According to DFT-PBE, ScRu₂Ga in Fm3̄m, no. 225 has a computed Eg of 0.00 eV.

At the DFT (r2SCAN) level, Sb₂Te₂O₁₁ in C2/c, no. 15 shows a computed Eg of 1.55 eV.

At the GW (G0W0@r²SCAN) level, Li₃VS₄ in Pmn2₁, no. 31 (start: r²SCAN) shows a computed Eg of 3.21 eV.

Experiment gives Mg0.25Zn0.75Te (alloy, F-43m) a band gap of 2.4 eV (UV-vis-NIR transmittance). According to hybrid DFT (HSE06), ordered Mg₀.₂₅Zn₀.₇₅Te in I4̄2m, no. 121 has a computed Eg of 2.46 eV.

Experiment gives TiSnO3 (R-3) a band gap of 1.82 eV (powder, diffuse reflectance). According to r²SCAN+rVV10, TiSnO₃ in R3m, no. 160 has a computed Eg of 1.81 eV.

At the DFT (r2SCAN) level, NaBaSeF in P4/nmm, no. 129 shows a computed Eg of 3.44 eV.

At the PBE0 level, Cs₂GeF₆ in Fm3̄m, no. 225 shows a computed Eg of 9.40 eV.

According to hybrid DFT (HSE06), ZnBe4S5 in I-4m2 has a computed Eg of 3.95 eV.

As measured, As2SeS2 (amorphous) has an optical gap of 1.79 eV (298 K, photon energy where absorption coefficient is about 8 cm-1, optical transmission). At the hybrid DFT (HSE06) level, As₂SeS₂ in C2/c, no. 15 shows a computed Eg of 0.84 eV.

According to hybrid DFT (HSE06), K₃SrTlSn₃ in P1̄, no. 2 has a computed Eg of 0.72 eV.

At the hybrid DFT (HSE06) level, LiCuSc₂Se₄ in R3m, no. 160 shows a computed Eg of 1.58 eV.

According to DFT (r2SCAN), Ca2Ga3Al in P3m1 has a computed Eg of 0.00 eV.

At the hybrid DFT (HSE06) level, NSe₂Br₃ in P2₁/m, no. 11 shows a computed Eg of 2.04 eV.

According to hybrid DFT (HSE06), PdPt3S4 in P42/m has a computed Eg of 1.26 eV.

When Ba2YGaTe5 (Cmc21) is measured, the band gap is 1.08 eV (powder, diffuse reflectance). At the hybrid DFT (HSE06) level, Ba₂YGaTe₅ in Cmc2₁, no. 36 shows a computed Eg of 1.15 eV.

At the hybrid DFT (HSE06) level, Ca₆Au₂N₃Cl in P3̄m1, no. 164 shows a computed Eg of 1.46 eV.

According to hybrid DFT (HSE06), Li₅CSe₂ in C2/m, no. 12 has a computed Eg of 3.59 eV.

According to HSE06 with spin-orbit coupling, Sr3SbBr3 in Pm-3m has a computed Eg of 2.03 eV.

According to r²SCAN+U, Sr₃TiVO₇ in I4mm, no. 107 has a computed Eg of 0.70 eV.

At the r²SCANh level, NaLiZnCl₄ in I4̄, no. 82 shows a computed Eg of 6.05 eV.

At the r²SCAN0 level, Li₂BeF₄ in Fd3̄m, no. 227 shows a computed Eg of 13.08 eV.

According to DFT (r2SCAN), ScUO₄ in P2₁/c, no. 14 has a computed Eg of 1.44 eV.

According to r²SCAN+U, KBaMnO₃ in P2₁/m, no. 11 has a computed Eg of 0.69 eV.

At the hybrid DFT (HSE06) level, Zr3ON2S2 in R-3m shows a computed Eg of 1.49 eV.